Simulation summary

Compound; Symmetry; Case; Method; Remark; Result; measured
BaSe (barium selenide); Fm-3m, cubic; lattice fixed to that of SrSe; r2SCAN meta-GGA; -; total (electronic + ionic) dielectric constant 10; unstrained BaSe (Fm-3m): static permittivity = 10.7
Se (selenium); Pmma, orthorhombic; -; DFT-LDA; -; "density of electronic states g(E) within roughly 0.2 eV on either side of the Fermi level 0.461 states/eV per atom; Fermi velocity averaged over the Fermi surface 10.01 10⁵ m/s"; -
α-cesium lead iodide; Pm-3m, cubic; under 4 GPa pressure; r2SCAN+rVV10; -; theoretical lowest direct bandgap 0.978 eV; -
TiSiO4 (titanium orthosilicate); Cmmm, orthorhombic; -; WC; -; directional harmonic mean hole mass ⟨1/mh*⟩⁻¹ 1.859 mₑ; -
HfMo2NbS8; P-6m2, hexagonal; -; vdW-DF-cx; -; density of electronic states g(E) within roughly 0.4 eV on either side of the Fermi level 0.288 states/eV per atom; -
Hg3SnSe2Te2; Pm, monoclinic; -; DFT-LDA; -; density of electronic states g(E) within roughly 0.2 eV on either side of the Fermi level 0.418 states/eV per atom; -
Bi2LiKO6; R32, rhombohedral; -; SevenNet-0+D3(BJ) (machine-learned potential); -; average volume per atom 14 Å^3/atom; -
LuScO3; R-3c, rhombohedral; -; SevenNet-0+D3(BJ) (machine-learned potential); -; min. optical phonon freq. at Γ (imag. as negative) -268.2 1/cm; -
Zn2AsI; R3m, rhombohedral; -; PET-OMat-S (machine-learned potential); doubtful: it relaxed to a cell whose proportions differ from the given one's by over 8%; average volume per atom 31 Å^3/atom; -
cubic tetranickel nitride; -; -; vdW-DF-C09; -; net magnetization 0.3 μB per atom; -
AgCoZr2; Amm2, orthorhombic; -1% isotropic strain within the (010) plane; DFT (PBE); -; "lattice parameter a 4.199 Å; b lattice parameter 3.374 Å; lattice parameter c 10.44 Å; theoretical density 7.838 g/cm3; mean nearest-neighbor separation 2.639 Å; minimum first-shell coordination distance d_min of Ag 2.776 Å"; -
K2NiF4-type ZrSr2O4; -; +2.4% isotropic strain within the (001) plane; HSE06@PBE; -; theoretical bandgap energy 4.9 eV; -